First-principles data

Within DFT-PBEsol, tetragonal Zn2GeTe4 in I-42m (uniaxially strained by -0.75% along [100]) is found to have a strain energy of 0.168 meV/atom and a tension-positive uniaxial stress of -0.241 GPa.

Within DFT (LDA), Cd3SnSe4 in I-42m is found to have a me* of 0.29 mₑ.

chalcopyrite CdGeP2 was studied in DFT-r2SCAN, where its volume equals 22.5 Å^3/atom. In the lab, CdGeP2 (I-42d) shows a volume of 22.15 Å³/atom (diffraction).

Within DFT-PBEsol, tetragonal ZnLa2N2 in I4/mmm (keeping the MgLa2N2 lattice) is found to have a DOS near EF (about ±0.2 eV) of 0.310 states/eV per atom, a ħω_p (directional average) of 3.707 eV, an in-plane Drude plasma frequency of 2.947 eV, an ωp ∥ c of 4.884 eV, a ⟨ρλ⟩ (orientational average) of 21.80 10⁻¹⁶ Ω m² and an in-plane ρ0 × λ (⊥ c) of 30.69 10⁻¹⁶ Ω m².

tetragonal K2Na2Cd4Bi3As in I4mm was studied in PET-OMat-S (machine-learned potential), where its volume equals 31.9 Å^3/atom.

tetragonal YCoIrGe2 in I-4m2 was studied in DFT-r2SCAN, where its K0 equals 152 GPa.

Bi2AsS in R-3m was studied in PET-MAD-S 1.6 (machine-learned potential) (remark: doubtful: it relaxed to a cell whose proportions differ from the given one's by over 8%), where its K0 equals 64 GPa.

Within SevenNet-0 (machine-learned potential), NbNi2 in Cmcm (+1.6% biaxial strain in the (001) plane) (remark: without LO-TO splitting) is found to have a top zone-centre optical mode of 239 cm⁻¹.

Within DFT-HSE06, rhombohedral PbSnTe2 in R3m (uniaxially strained by +2.4% along [1-100]) is found to have a theoretical lowest direct band-gap energy E_dir of 1.411 eV, a strain energy of 2.259 meV/atom and a tension-positive uniaxial stress of 0.864 GPa.

monoclinic LaLuTa2O8 in C2 was studied in r2SCAN+D3(BJ), where its hole effective mass (harmonic mean over directions) equals 1.933 mₑ.

trigonal ZrNbMo in P3m1 was studied in optPBE-vdW, where its in-plane ρ0 × λ (⊥ c) equals 7.773 10⁻¹⁶ Ω m² and its bulk resistivity × MFP, c direction equals 6.385 10⁻¹⁶ Ω m².

hexagonal TiRhSi in P63/mmc was studied in r2SCAN+D3(BJ), where its volume equals 13.7 Å^3/atom.

orthorhombic Zr4Mo4Al3Ga in Amm2 (+2.4% biaxial strain parallel to (001), zero out-of-plane strain) was studied in DFT-r2SCAN (remark: doubtful), where its strain energy equals 22.03 meV/atom.

Within r2SCAN+D3(BJ), tetragonal scheelite BiVO4 (uniaxially strained by +2% along [001]) is found to have a total (electronic + ionic) dielectric constant of 73.4. When unstrained BiVO4 (C2/c) is measured, the static permittivity is 68 (ceramic, microwave frequency).

Within DFT (LDA), orthorhombic Ti3Ru4Al in Pmmm (remark: doubtful: it includes the strain energy of another functional's geometry) is found to have an E_f of -0.76 eV atom⁻¹.

Within CHGNet 0.3.0 (machine-learned potential), Mg3ZnSe4 in Amm2 (+2% biaxial strain in the (010) plane) is found to have a volume of 27.4 Å^3/atom.

trigonal SnSiC in P-3m1 was studied in DFT-PBEsol, where its calculated density equals 4.977 g/cm^3, its ⟨dNN⟩ equals 2.023 Å, its length of lattice vector a equals 3.632 Å, its c equals 9.276 Å and its mean distance d_avg of the 3 nearest atoms from the Sn site equals 2.255 Å.

Within DFT-HSE06, tetragonal Mg2SnSiAs4 in I-4 is found to have a theoretical band gap of 1.84 eV.

Within SevenNet-0 (machine-learned potential), trigonal HfPd2P2 in P-3m1 is found to have an E_f of -0.88 eV atom⁻¹.

Mg4ZnSe5 in I4/m was studied in DFT-PBEsol (remark: without LO-TO splitting), where its top zone-centre optical mode equals 237 cm⁻¹.

Ba2IrNiO6 in Fm-3m (+2% biaxial strain in the (001) plane) was studied in DFT-r2SCAN (remark: doubtful: two programs disagree under PBEsol), where its strain energy equals 6.799 meV/atom and its mean in-plane stress σ∥ (positive = tensile) equals 4.031 GPa.

MgLaPd2Al in I-4m2 was studied in DFT-PBEsol, where its lowest q = 0 optical phonon frequency ν_opt (minus sign if imaginary) equals 84.24 cm⁻¹.

2H-MoTe2 was studied in TM (remark: doubtful: it includes the strain energy of another functional's geometry), where its E_f equals -0.35 eV atom⁻¹. Experiment gives MoTe2 (P21/m) a formation enthalpy of -84 kJ/mol (powder, 298.15 K, quoted from O'Hare and Hope).

monoclinic Al2SiGeP2 in Cm was studied in r2SCAN+D3(BJ), where its volume equals 20.7 Å^3/atom.